{"compound": "trigonal Ta3V2CN4", "space_group": "P3m1", "method": "r2SCAN", "atomic volume [Å^3/atom]": 10.1}
{"compound": "trigonal Nb2Mo2CN3", "space_group": "P3m1", "system": "+1.2% [0001] uniaxial strain", "method": "MACE-MPA-0 (machine-learned potential)", "atomic volume [Å^3/atom]": 10.7}
{"compound": "orthorhombic ordered TiMo0.5W0.5Ag3Al3", "space_group": "Fmmm", "system": "+1.2% [010] uniaxial strain", "method": "PET-OMAD-S (machine-learned potential)", "atomic volume [Å^3/atom]": 16.0}
{"compound": "orthorhombic ordered Cs2GeCl2I0.5Br1.5", "space_group": "Amm2", "method": "r2SCAN", "atomic volume [Å^3/atom]": 37.1}
{"compound": "tetragonal Nb8Cr", "space_group": "I4/mmm", "method": "PET-OMat-S (machine-learned potential)", "atomic volume [Å^3/atom]": 17.6}
{"compound": "rhombohedral disodium chromate", "space_group": "R-3", "system": "under biaxial strain of +1% in the (0001) plane", "method": "PBEsol", "atomic volume [Å^3/atom]": 15.4, "observed": "unstrained Na2CrO4 (Cmcm): volume = 13.84 Å³/atom (diffraction)"}
{"compound": "Ni2Ag2In5Bi", "space_group": "P3m1", "method": "r²SCAN+rVV10", "atomic volume [Å^3/atom]": 20.7}
{"compound": "Ru7Co", "space_group": "Fm-3m", "system": "-1.6% biaxial strain in the (001) plane", "method": "GFN1-xTB (tight binding)", "atomic volume [Å^3/atom]": 13.3}
{"compound": "trigonal CsSnBiBr6", "space_group": "P-31c", "method": "r2SCAN", "atomic volume [Å^3/atom]": 44.3}
{"compound": "tetragonal Nb2Pt3", "space_group": "I4/mmm", "method": "PBEsol", "atomic volume [Å^3/atom]": 15.6}
{"compound": "rock-salt zinc(II) oxide", "method": "rev-vdW-DF2", "atomic volume [Å^3/atom]": 10.0, "observed": "ZnO (P63mc): volume = 11.80 Å³/atom (diffraction)"}
{"compound": "triclinic C6H16CoN10O8", "space_group": "P-1", "method": "rVV10", "atomic volume [Å^3/atom]": 8.6, "observed": "volume = 8.76 Å³/atom (193 K, diffraction)"}